DFT results

formula  space group  system  measured  functional  remark  result
awaruite (FeNi3)  -  -  -  MACE-MPA-0 (machine-learned potential)  -  bulk elastic modulus 212 GPa
GeO4Zr  Cmmm  -  GeO4Zr (I41/a): bulk modulus = 238 GPa  SevenNet-0 (machine-learned potential)  -  bulk elastic modulus 196 GPa
quartz (silicon(IV) oxide)  P3221  +2% biaxial (0001) strain at constant perpendicular cell length  unstrained SiO2 (P3221): highest zone-centre phonon = 1157 cm⁻¹ (1.5 K, infrared reflectivity fit)  PET-OMAD-S (machine-learned potential)  without LO-TO splitting  highest optical phonon frequency at Γ 1129 cm⁻¹
zinc pyroarsenate  C2/m  -1.2% isotropic strain within the (010) plane  -  MACE-MPA-0 (machine-learned potential)  -  strain energy Es 1.670 meV per atom; average in-plane stress (σxx + σyy)/2 (tensile > 0) -1.766 GPa
AlIn3Pt2  Cmmm  -  -  PET-OMat-S (machine-learned potential)  -  heat of formation -0.6 eV per atom
chalcopyrite silver aluminum ditelluride  -  +0.75% isotropic strain within the (001) plane  unstrained AgAlTe2 (I-42d): volume = 29.31 Å³/atom (diffraction)  SevenNet-l3i5+D3(BJ) (machine-learned potential)  -  volume 30 Å³ per atom
MgZn3O4  Cm  -  -  PBE+D3  doubtful: it includes the strain energy of another functional's geometry  heat of formation -1.8 eV per atom
cubic perovskite calcium zirconium trioxide  -  -  -  PBE  doubtful  hole eff. mass (directional harmonic avg.) 1.306 m_e
As2Nb3P2Ta  Cm  -  -  PET-OMat-S (machine-learned potential)  -  heat of formation -0.8 eV per atom
GaSSeTl  R3m  -  -  SevenNet-l3i5 (machine-learned potential)  without LO-TO splitting  highest optical phonon frequency at Γ 229 cm⁻¹
Cs2F6FeNa  Fm-3m  -  -  PBEsol  -  heat of formation -2.6 eV per atom
Bi3SbSe3Te3  Cm  -  -  r2SCAN+D3(BJ)  -  theoretical min. direct gap 0.699 eV
Ni3PdSi2Sn2  Pm  -0.5% isotropic strain within the (001) plane  -  WC  -  electronic density of states near the Fermi level (within about 0.2 eV) 0.470 states/eV per atom; strain energy Es 0.430 meV per atom; average in-plane stress (σxx + σyy)/2 (tensile > 0) -0.673 GPa
Cd2SSe  P3m1  at 1 GPa  -  PBEsol  -  lattice parameter a 4.191 Å; unit-cell parameter c 6.846 Å; density 5.354 g/cm3; average nearest-neighbour interatomic distance 2.540 Å; shortest Se–X distance (X in the first shell) 2.600 Å; largest Se–ligand distance in the first coordination shell 2.627 Å
Nb6NiZn  Pm-3  -  -  PET-OMat-S (machine-learned potential)  -  minimum optical phonon frequency ω_min at the Γ point (imaginary modes negative) 90.86 cm⁻¹
C2TiW  R-3m  -  -  AM05  -  electronic density of states near the Fermi level (within about 0.2 eV) 0.313 states/eV per atom; mean magnitude of the group velocity on the Fermi surface 6.005 10⁵ m/s